Computed values

PBE0@PBE run on AuPSn₂O₆ (space group No. 25) finished: calculated electronic band gap = 1.8 eV
GFN1-xTB (tight binding) run on 3R-MoS₂ (remark: doubtful: it relaxed to a cell whose proportions differ from the given one's by over 8%; without LO-TO splitting) finished: maximum zone-center phonon frequency (no LO-TO splitting) = 403 1/cm; vs experiment: MoS2 (P63/mmc): highest zone-centre phonon 470 cm⁻¹ (300 K, infrared reflectivity)